Computed values

CoMn in #164; PBEsol+DMFT; computed energy band gap: 0.00 eV
C5H3BrN2Te2 in #1, under an applied pressure of 4 GPa; rMGGAC; computed energy band gap: 1.66 eV
Sr2Ag2PSb in #187, under an applied pressure of 0.5 GPa; HSE12 (remark: doubtful); computed energy band gap: 0.49 eV
Ca3Sc2O7 in #139, in the unit cell of Ba3Sc2O7; WC; computed energy band gap: 0.00 eV
A15 Nb3Si, uniaxially strained by +2.4% along [001], zero transverse strain; sX-LDA; computed energy band gap: 0.00 eV [lab value: unstrained Nb3Si (Pm-3n): band gap 0 eV (a metal, no gap)]
AsInS2 in #160; HLE17; computed energy band gap: 1.36 eV
Ga3AlN2Sb2 in Pm; SCAN+rVV10; computed energy band gap: 0.00 eV
In2Ga2Te3Se3 in #8; evGW@r²SCAN; computed energy band gap: 1.26 eV
LaSn in #221; PBEsol+SOC; computed energy band gap: 0.00 eV
NbV2Si in #40, +0.5% (100) biaxial strain; HSE06; computed energy band gap: 0.00 eV
ThZrTiO6 in #8; PBEsol; computed energy band gap: 3.28 eV
CsRbAg6Te4 in C2/m, +1.6% uniaxial strain along [001], other dimensions held; HSE06; computed energy band gap: 2.77 eV
Yb3InC in #221, [111] axis strained uniaxially by -0.5%; SCAN (remark: 4f levels left out); computed energy band gap: 0.00 eV
NaAuF4 in #123; optB88-vdW; computed energy band gap: 0.00 eV
InSbSe4 in #12; HSEsol; computed energy band gap: 0.00 eV
tetragonal SrZrO3, under an applied pressure of 3 GPa; TASK; computed energy band gap: 4.98 eV